formula & symmetry & system & theory & remark & result & experiment \\
\hline
TaNbC$_2$ & P4/nmm & - & r2SCAN & - & density 11.06 g/cm³; energy above competing phases 19 meV/atom; cohesive energy 8.07 eV/atom; states at Fermi level 0.33 per eV per atom & - \\
Ta7N9 & P321 & (10-12) surface & r2SCAN & - & surface energy 2.17 J/m² & - \\
TiFeSi$_2$ & Pbam & treated as non-magnetic & r2SCAN & - & volume 12.6 Å³ per atom & TiFeSi2 (Pbam): volume 13.05 Å³/atom (diffraction) \\
Ag$_3$Mo$_2$O$_8$ & R$\bar{3}$m & - & r2SCAN & the magnetic order is undecided & magnetic moment 0.08 μB per atom & - \\
Ir$_7$Si$_4$ & R$\bar{3}$m & slab: large & r2SCAN & - & adsorption energy of H2O less that of NH3 by r2SCAN 0.68 eV & - \\
IrCu & P63/mmc & - & r2SCAN & - & formation energy 0.07 eV per atom & - \\
Rb$_3$GdSc$_2$O$_6$ & P6$_3$22 & - & r2SCAN & - & volume 15.6 Å³ per atom & - \\
La$_3$SnN & Pm$\bar{3}$m & - & r2SCAN & - & density 6.83 g/cm³; energy above competing phases -39 meV/atom; cohesive energy 5.11 eV/atom; states at Fermi level 0.63 per eV per atom & - \\
Ge$_5$Sb$_2$Te$_5$ & P3m1 & - & r2SCAN & - & magnetic moment 0.00 μB per atom & - \\
TeSe$_3$ & P3$_1$21 & - & HSE06 & - & calculated band gap 1.27 eV & - \\
Li8HfO6 & R-3 & (0001) surface & RPBE & - & adsorption energy of C by RPBE 5.28 eV & - \\
ScCuBe$_3$Zn & P$\bar{6}$m2 & (11$\bar{2}$1) surface & r2SCAN & - & work function 4.38 eV & - \\
α-AgSbS2 & C2/c & (101) surface & r²SCAN+rVV10 & - & ionization energy 5.17 eV & - \\
Sc$_2$ZrN & Immm & - & r2SCAN & - & calculated band gap 0.00 eV & - \\
Hg2Mo3I7Br & P-1 & - & HSE06 & - & calculated band gap 2.32 eV & - \\
KCaBiF$_6$ & Cmcm & - & r2SCAN & - & formation energy -3.24 eV per atom & - \\
RuSbAs & P21/c & - & r2SCAN & - & bulk modulus 141 GPa & - \\
Ba$_3$Cu$_2$In$_2$O$_5$Se$_2$ & I4/mmm & - & HSE06 & - & calculated least direct gap 0.98 eV; calculated band gap with spin-orbit coupling 0.90 eV & band gap 1.32 eV (powder, diffuse reflectance) \\
CaAlSiN$_3$ & Cc & - & PBEsol & - & largest move of an atom round the self-trapped electron 0.000 Å & - \\
Mn$_4$SnBi$_3$ & P6$_3$/mmc & - & r²SCAN+rVV10 & - & volume 23.0 Å³ per atom & - \\
Ta$_3$Au$_2$C$_2$ & R$\bar{3}$m & - & r2SCAN & - & elongation of the equilibrium shape 1; flatness of the equilibrium shape 1.59; share of the equilibrium shape on its main form of face 38 %; mean surface energy of the equilibrium shape 1.63 J/m²; formation energy of a 5 nm particle -0.303 eV per atom; sphericity of the equilibrium shape 0.86 & - \\
Li$_4$Ca$_3$Si$_2$N$_6$ & C2/c & (10$\bar{1}$) surface & r²SCAN+rVV10 & - & ionization energy 3.32 eV & - \\
MnTiN2 & Pna21 & - & HSE06 & - & largest atomic moment 3.96 μB; magnetisation 0.00 T; lead of parallel spins over the best other order -130 meV per magnetic atom & - \\
Sc$_3$Zr$_4$Ir$_4$Cu$_3$Sn$_3$Sb$_4$ & C2 & (10$\bar{1}$) surface & r2SCAN & may be polar & surface energy 1.76 J/m² & - \\